PBE run on lithium niobite (LiNbO2) finished: volume per atom = 9.7 Å³/atom; vs experimental value: volume = 9.66 Å³/atom (diffraction)
PBEsol run on GaAl2N3 [Immm, orthorhombic], under uniaxial strain of +0.8% in the [100] direction finished: volume per atom = 8.7 Å³/atom
PBE+D3(BJ) run on cubic cadmium selenide [F-43m, cubic], +1.5% equibiaxial strain in (111) finished: volume per atom = 29.1 Å³/atom; vs experimental value: unstrained CdSe (P63mc): volume = 28.05 Å³/atom (diffraction)
MACE-MPA-0 (machine-learned potential) run on chalcostibite-type copper antimony diselenide, -1.5% equibiaxial strain in (001) finished: volume per atom = 24.2 Å³/atom